DFT results

Calculations on PdHf8 (I4/mmm) with DFT (LDA) (remark: doubtful: it includes the strain energy of another functional's geometry) yield a formation energy per atom of -0.04 eV per atom.
Calculations on TiMo2Si3 (Amm2) with DFT-r2SCAN yield a formation energy per atom of -0.37 eV per atom.
Calculations on TaW2MoP4 (P-6m2) with DFT-HSE06 (remark: doubtful: it includes the strain energy of another functional's geometry) yield a formation energy per atom of -0.67 eV per atom.
With SevenNet-l3i5+D3(BJ) (machine-learned potential), we obtain for In2Br5Cl (P1) a formation energy per atom of -1.10 eV per atom.
Calculations on Sr2ZrAlO6 (Fm-3m) with rMS-RPBEl yield a formation energy per atom of -2.80 eV per atom.
With rev-vdW-DF2, we obtain for beta-HgS (F-43m) a formation energy per atom of -0.18 eV per atom. Measurements on it find a formation enthalpy of -53.6 kJ/mol (black, cubic).
Calculations on PdBaH2 (R-3m) with BEEF-vdW yield a formation energy per atom of -0.50 eV per atom.
With DFT-r2SCAN, we obtain for AlZr2Mg (I4/mmm) a formation energy per atom of -0.21 eV per atom.
With MACE-MPA-0 (machine-learned potential), we obtain for Sn7STe6 (R-3m) a formation energy per atom of -0.32 eV per atom.
With WC, we obtain for YMg2Sr (Fm-3m) a formation energy per atom of -0.04 eV per atom.
Calculations on Nb2BaO6 (C2/m) with DFT-HSE06 yield a formation energy per atom of -3.01 eV per atom.
Calculations on SnTi2 (P63/mmc) with vdW-DF3-opt2 yield a formation energy per atom of -0.35 eV per atom.
Calculations on Sn3Ge2Pb7 (Cm) with optPBE-vdW (remark: doubtful: it includes the strain energy of another functional's geometry) yield a formation energy per atom of 0.23 eV per atom.
With DFT-r2SCAN, we obtain for CuV3N (Pm-3m) a formation energy per atom of -0.52 eV per atom.
Calculations on ordered Mg0.5Zn0.5Se0.75Te0.25 (R3m) with DFT-HSE06 yield a formation energy per atom of -1.06 eV per atom.
With vdW-DF2, we obtain for V2LaBaO5 (P4/mmm) (remark: doubtful: it includes the strain energy of another functional's geometry) a formation energy per atom of -3.00 eV per atom.
With DFT-PBEsol, we obtain for HfTaAsP (P63mc) a formation energy per atom of -0.92 eV per atom.
With r2SCAN+SOC, we obtain for Cd2La (Fd-3m) a formation energy per atom of -0.39 eV per atom.
With DFT-HSE06, we obtain for Ge3Sn3S4Se2 (P3m1) (remark: doubtful: it includes the strain energy of another functional's geometry) a formation energy per atom of -0.21 eV per atom.
Calculations on Ni8MoCr (P4/m) with AM05 yield a formation energy per atom of -0.06 eV per atom.
Calculations on YNb2Ru3 (P4/mmm) with DFT-HSE06 (remark: doubtful: it includes the strain energy of another functional's geometry) yield a formation energy per atom of -0.46 eV per atom.
Calculations on ordered LaZnAl2Si0.5Ge0.5 (Amm2) with r2SCAN+SOC yield a formation energy per atom of -0.49 eV per atom.
Calculations on Be3ZnS3Se (P3m1) with SevenNet-0+D3(BJ) (machine-learned potential) yield a formation energy per atom of -0.95 eV per atom.
Calculations on Bi2O2Se (I4/mmm) with MACE-MPA-0 (machine-learned potential) yield a formation energy per atom of -1.10 eV per atom. Experiment gives Bi2O2Se (I4/mmm) a formation enthalpy of -437.7 kJ/mol (298 K, temperature dependence of measured decomposition pressure).